First-principles data

Task: estimate the DFT-r2SCAN result for RbLiSO4 (P21/c).
Answer: calculated band gap 6.11 eV

Q: What does DFT-HSE06 give for Hg3MoSe2F6 (P-1)?
A: The calculated band gap is 1.71 eV.

Q: What does GW (G₀W₀@r2SCAN) give for Ca3SnF2 (Cmcm)?
A: The calculated band gap is 1.75 eV.

Task: estimate the r2SCAN+U result for Li6CuB4O10 (P-1).
Answer: calculated band gap 2.28 eV

Task: estimate the DFT-HSE06 result for AgPdInO4 (Imma).
Answer: calculated band gap 1.33 eV

Q: What does DFT-r2SCAN give for La11Pt4Ga9 (Cmmm)?
A: The calculated band gap is 0.00 eV.

Task: estimate the DFT-r2SCAN result for Sc4Rh7Sb6 (Im-3m).
Answer: calculated band gap 0.00 eV

Task: estimate the DFT-HSE06 result for BaCuAs2O7 (P21/c).
Answer: calculated band gap 4.34 eV

Task: estimate the DFT-r2SCAN result for Ni3Pt4Ga (I4/mmm).
Answer: calculated band gap 0.00 eV

Q: What does DFT-HSE06 give for Cs2NaAlAs2 (Ibam)?
A: The calculated band gap is 2.08 eV.

Task: estimate the DFT-HSE06 result for PdZrF6 (R-3).
Answer: calculated band gap 4.37 eV

Task: estimate the r2SCAN+rVV10 result for K2Sb2Te3Se (P1).
Answer: calculated band gap 1.06 eV

Task: estimate the DFT-r2SCAN result for Zr2FeIr3 (R-3m).
Answer: calculated band gap 0.00 eV

Task: estimate the DFT-r2SCAN result for Pd2Al13 (P-1).
Answer: calculated band gap 0.00 eV

Q: What does DFT-HSE06 give for K5AuP2 (P63/mmc)?
A: The calculated band gap is 1.23 eV.

Task: estimate the DFT-r2SCAN result for Na3HfV2Se6 (C2/m).
Answer: calculated band gap 0.43 eV

Q: What does DFT-r2SCAN give for RbKOsF6 (P312)?
A: The calculated band gap is 0.72 eV.

Q: What does r2SCAN+U give for CoPt2O6 (P-31m)?
A: The calculated band gap is 0.00 eV.

Task: estimate the DFT-HSE06 result for Zn4Ta2O9 (Pbcn).
Answer: calculated band gap 5.03 eV

Task: estimate the DFT-HSE06 result for WSb2O6 (P-1).
Answer: calculated band gap 2.46 eV
When WSb2O6 (P-1) is measured, the band gap is 2.42 eV (nanostructure, UV-vis absorption edge of a suspension).

Q: What does DFT-HSE06 give for Cs2AgNiCl6 (I4/mmm)?
A: The calculated band gap is 0.43 eV.

Q: What does DFT-r2SCAN give for HfCu2Zn (P63/mmc)?
A: The calculated band gap is 0.00 eV.

Task: estimate the DFT-r2SCAN result for CeRh4B4 (P42/nmc).
Answer: calculated band gap 0.00 eV

Q: What does r2SCAN+rVV10 give for Ag8AuTe6 (R-3)?
A: The calculated band gap is 0.00 eV.

Q: What does DFT-HSE06 give for CuMnPtS4 (Imma)?
A: The calculated band gap is 0.44 eV.

Task: estimate the DFT-HSE06 result for RhPTe (P213).
Answer: calculated band gap 1.26 eV

Q: What does DFT-HSE06 give for Ni2Pd3Pt (C2/m)?
A: The calculated band gap is 0.00 eV.

Task: estimate the DFT-HSE06 result for K2BeMnCl6 (R32).
Answer: calculated band gap 4.96 eV

Task: estimate the r2SCAN+rVV10 result for BaLa2In2Se7 (Pbam).
Answer: calculated band gap 1.17 eV

Task: estimate the DFT-HSE06 result for CaThCl6 (R-3).
Answer: calculated band gap 6.39 eV

Task: estimate the DFT-HSE06 result for CuMn5O12 (C2/m).
Answer: calculated band gap 1.38 eV

Task: estimate the GW (G₀W₀@r2SCAN) result for Bi3AlO6 (Cmc21).
Answer: calculated band gap 4.00 eV